* ScRbTe₂ [P6₃/mmc, hexagonal], +1.6% biaxial strain in the (0001) plane: PET-OMAD-S (machine-learned potential) average volume per atom 33.4 Å3/atom
* La₃As₂Te [Immm, orthorhombic]: HSE06 average volume per atom 30.8 Å3/atom
* SnSi₃ [Pmmn, orthorhombic], -2.25% biaxial strain in the (010) plane: B1WC average volume per atom 22.2 Å3/atom
* BeMg2ZnTe4 [P-42m]: PBEsol average volume per atom 28.9 Å3/atom
* Pb₂Ag₂ScCa [P3̄m1, trigonal]: r2SCAN average volume per atom 24.5 Å3/atom
* HgAlSc₂ [Fm3̄m, cubic]: PBEsol average volume per atom 20.1 Å3/atom
* SbInSe₂ [R3̄m, rhombohedral]: PET-OMAD-S (machine-learned potential) average volume per atom 26.2 Å3/atom
* ZnHg3Te4 [P-43m]: HSE06 average volume per atom 33.6 Å3/atom
* wolframite-type MgMoO4 [P2/c], at 6 GPa: BLYP average volume per atom 11.1 Å3/atom; vs measured: MgMoO4 (C2/m) at ambient pressure: volume = 13.23 Å³/atom (293 K, diffraction)
* V₃B₂ [P4/mbm, tetragonal]: SevenNet-0 (machine-learned potential) average volume per atom 9.9 Å3/atom; vs measured: volume = 10.02 Å³/atom (diffraction)
* LuFrTe₂ [P6₃/mmc, hexagonal]: PET-MAD-S 1.6+D3(BJ) (machine-learned potential) average volume per atom 37.9 Å3/atom
* MgNaKTe₂ [I4̄m2, tetragonal]: WC average volume per atom 33.2 Å3/atom
* BiY₂O₂ [I4/mmm, tetragonal]: LDA average volume per atom 18.9 Å3/atom
* MnRh [R3̄m, rhombohedral]: r²SCAN+rVV10 (remark: not the ground state; doubtful) average volume per atom 12.1 Å3/atom; vs measured: MnRh (Pm-3m): volume = 14.10 Å³/atom (diffraction)
* Cr3Si-type SnMo₃: PBEsol average volume per atom 16.2 Å3/atom
* Ga5P3As2 [Cm], at 2 GPa: GFN1-xTB (tight binding) average volume per atom 22.3 Å3/atom